Simulation summary

compound	symmetry	expt.	method	volume [Å³/atom]
Zr$_{2}$GaGe$_{3}$	Amm2, #38	-	r2SCAN	18.1
Ba$_{4}$Pd$_{3}$Ag	Pmm2, #25	-	r2SCAN	32.0
Pd$_{12}$Ag$_{3}$Ge	P4/mmm, #123	-	r2SCAN	15.3
SrPt$_{3}$Ge$_{2}$	C2/m, #12	-	r2SCAN	19.2
C$_{14}$H$_{23}$NO$_{2}$	P-1, #2	-	r2SCAN+rVV10	7.2
C$_{12}$H$_{14}$MoO$_{3}$Si	P-1, #2	-	r2SCAN+rVV10	10.4
Ta$_{5}$Ru$_{6}$Al	Immm, #71	-	r2SCAN	15.3
MgFe$_{3}$Cr$_{2}$V(PO$_{4}$)$_{6}$	P1, #1	-	r2SCAN+U	12.1
BaYAlS$_{4}$	P2$_{1}$/m, #11	-	r2SCAN+rVV10	24.5
Ba2Bi3Sb2	C2/m	-	r2SCAN+rVV10	36.1
MnMoO4	I-4	MnMoO4 (C2/m): volume = 14.23 Å³/atom (diffraction)	r2SCAN+U+rVV10	27.3
ZrNbAl$_{2}$	P4/mmm, #123	-	r2SCAN	17.9
BaYAuSe2S	Cmcm	-	r2SCAN+rVV10	25.3
Tl$_{2}$Cu(SeO$_{3}$)$_{2}$	C2/m, #12	-	r2SCAN+U+rVV10	17.1
Ti$_{4}$Ta$_{2}$In$_{3}$N$_{3}$	C2/c, #15	-	r2SCAN	14.6
BaSr$_{2}$MgSe$_{4}$	Cmcm, #63	-	r2SCAN+rVV10	30.4